Task: estimate the PBEsol result for ZrCu2Al in P63/mmc, #194.
Answer: electrical resistivity at 300 K 25.5 μΩ-cm

As measured, ZrS2 (1T trigonal (phase I), P-3m1) has a highest zone-centre phonon of 332.7 cm⁻¹ (powder, Raman scattering).
Task: estimate the PBEsol result for ZrS2 in Pbca, #61 (remark: without LO-TO splitting).
Answer: maximum zone-center phonon frequency (no LO-TO splitting) 397 cm⁻¹

Q: What does r²SCAN give for TaWRu4Pt2 in C2/m, #12?
A: The ρ is 16.51 g/cm³, the average nearest-neighbour interatomic distance is 2.721 Å, the cell parameter a is 9.557 Å, the b is 5.442 Å, the c lattice constant is 5.459 Å and the lattice parameter β (conventional cell) is 124.8 °.

Task: estimate the r²SCAN result for Zr2CrN in P-3m1, #164.
Answer: magnetic moment per atom 0.00 μB per atom

Task: estimate the LDA result for CsZn4P2As in P4/mmm, #123.
Answer: atomic volume 20.7 Å³/atom

Task: estimate the rSCAN result for B2 FeSi.
Answer: mean Fermi speed 1.371 10⁵ m/s

Task: estimate the AM05 result for Al4Se3S3 in P1, #1.
Answer: me* 0.26 m_0

Task: estimate the PBEsol result for Ba2RuAlO6 in Fm-3m (remark: not the ground state).
Answer: magnetic moment per atom 0.28 μB per atom

Q: What does r²SCAN give for ZrCuIn in F-43m, #216?
A: The ρ is 7.510 g/cm³, the average nearest-neighbour interatomic distance is 2.685 Å, the cell parameter a is 6.201 Å and the average Cu-site bond length (8 nearest neighbors) is 2.685 Å.

Task: estimate the vdW-DF3-opt2 result for LaSe2 in Immm, #71 ((010) in-plane biaxial strain of +0.75%).
Answer: energy difference ΔE with respect to the unstrained lattice 0.780 meV/atom and mean in-plane stress σ∥ (positive = tensile) 0.621 GPa

Q: What does SG4 give for RbCaSbI6 in P312, #149 ((0001) in-plane biaxial strain of +1.5%)?
A: The frequency of the lowest Γ-point optical mode (negative values denote imaginary frequencies) is 13.94 cm⁻¹.

Measurements on BN (F-43m) at ambient pressure find a volume of 5.91 Å³/atom (diffraction).
Q: What does rev-vdW-DF2 give for r-BN in R3m (at 4.5 GPa)?
A: The atomic volume is 8.1 Å³/atom.